Formula	Space group	Case	Method	Remark	Result	expt.
Hf1 Lu5 N6	#12	-	PET-OMat-S (machine-learned potential)	-	enthalpy of formation -2.0 eV atom⁻¹	-
Ag1 Hf3 Mn2	#123	pressure: 10 GPa	HSE06	-	calculated electronic band gap 0.0 eV	-
Ga2 N1 Sb1	#156	sheared by +1.5% between the [11̄00] and [0001] axes	PBEsol	-	shearing stress 0.141 GPa	-
B4 In1 P4 Sb1	#160	-	PET-OMAD-S (machine-learned potential)	-	enthalpy of formation 0.0 eV atom⁻¹	-
C₆H₅IN₂	#2	pressure: 4 GPa	LDA	doubtful	conduction-band effective mass 1.36 m0	-
Mo3 Ni1 Pt2 Si3	#156	-	HSE06	-	bulk elastic modulus 198 GPa	-
Al2 C2 Nb1 Zr3	#156	-	LDA	doubtful: it includes the strain energy of another functional's geometry	enthalpy of formation -0.7 eV atom⁻¹	-
Cu2 Mg1 S1 Se3 Si1	#8	-	DD-r2SCANH	-	calculated minimum vertical band gap 2.472 eV	-
Ni2 Si2 Zr1	#139	(001) biaxial strain, ε = +2%	HSE06	-	average volume per atom 14 A^3/atom	unstrained Ni2 Si2 Zr1 (I4/mmm): volume = 13.61 Å³/atom (diffraction)
Al2 B6 N5 P3	#156	under uniaxial strain of +2% in the [11̄00] direction	r²SCAN	-	calculated minimum vertical band gap 0.961 eV	-
Ge	#96	(100) biaxial strain, ε = -1.5%	GFN1-xTB (tight binding)	-	E_strained − E_unstrained 3.964 meV/atom; average of the two in-plane principal stresses (tension taken as positive) -1.944 GPa	-
Hf2 Mo1 Pt1	#123	-	HSE06	-	second-order elastic constant C13 111.5 GPa; second-order elastic constant C33 304.9 GPa; second-order elastic constant C44 49.90 GPa; Poisson's ratio (Voigt–Reuss–Hill average) 0.343; polycrystalline longitudinal sound velocity 4.223 km s⁻¹; aggregate shear-wave velocity VS 2.064 km s⁻¹	-
CoAuCuBi3	P-3m1	-	mTASK	-	DOS near EF (about ±0.4 eV) 0.538 states/eV per atom	-
Fe4 Ru1 Ti5	#123	under uniaxial strain of +1.6% in the [110] direction	BEEF-vdW	-	DOS near EF (about ±0.2 eV) 0.339 states/eV per atom; E_strained − E_unstrained 2.220 meV/atom; uniaxial stress (+ tensile, − compressive) 3.685 GPa	-
Ge1 I1 La1 Zn1	#166	-	HSE06+D3(BJ)	-	calculated minimum vertical band gap 1.295 eV	-
Ag9 Au1	#83	-	SevenNet-0 (machine-learned potential)	without LO-TO splitting	maximum zone-center phonon frequency (no LO-TO splitting) 144 1/cm	-
Au4 Cr1 Ta7	#107	-	PET-OMat-S (machine-learned potential)	-	bulk elastic modulus 190 GPa	-
Br2 I4 Nb1 Tl2	#139	-	PBEsol	-	DOS near EF (about ±0.2 eV) 0.833 states/eV per atom	-
Be2 Cd1 Te3	#139	-	LDA	-	DOS near EF (about ±0.2 eV) 0.340 states/eV per atom	-
Co8 Ga4 Nb1 Ta3	#221	AFM, alternating (001) planes	r²SCAN	-	highest spin moment of any atom 0.880 μB	-
Ta3W2Co	Cmmm	-	EAM (force field)	-	average volume per atom 16 A^3/atom	-
C10H4F3NO2S	P21/c	at 4 GPa	rVV10	-	average volume per atom 9 A^3/atom	C10H4F3NO2S (P21/c) at ambient pressure: volume = 11.35 Å³/atom (120 K, diffraction)
CoSn4	P4/nbm	+1% biaxial strain in the (001) plane	HISS	-	calculated electronic band gap 0.0 eV	-
Hf4 Nb1 Se6 Te6 W1	#1	-	r2SCAN+rVV10	-	DOS near EF (about ±0.4 eV) 0.330 states/eV per atom	-
Co1 Ir1 Si1	#129	-	LDA	-	average volume per atom 12 A^3/atom	-
Hf1 N2 O8 Sr1	#147	-	HSE06	doubtful	conduction-band effective mass 3.58 m0	-
Cu1 Ge2 Rh1 Sr1	#119	-	r²SCAN	-	enthalpy of formation -0.5 eV atom⁻¹	-
Cu2 S4 Si1 Sr1	#82	-	r²SCAN	-	average volume per atom 21 A^3/atom	-
body-centered cubic SF₆	-	pressure: 4 GPa	LDA	-	calculated electronic band gap 6.1 eV	-
As2 Ge1 S2 Te2	#25	pressure: 0.5 GPa	HSE06	doubtful	DOS near EF (about ±0.4 eV) 0.267 states/eV per atom	-
C₁₆H₁₂N₈O₂	#2	-	HSE06+D3	-	density 1.547 g/cm³; avg. NN distance rNN 1.165 Å; unit-cell parameter a 5.323 Å; unit-cell parameter b 7.729 Å; unit cell dimension c 9.328 Å; mean distance between the oxygen site and the 2 closest atoms 1.358 Å	-
In1 O4 Ta1	#63	(001) biaxial strain, ε = -0.8%	HSE06+BSE	-	ground-state direct-exciton binding energy 0.529 eV; index of refraction n at a wavelength of 589 nm accounting for electron-hole attraction 1.965	-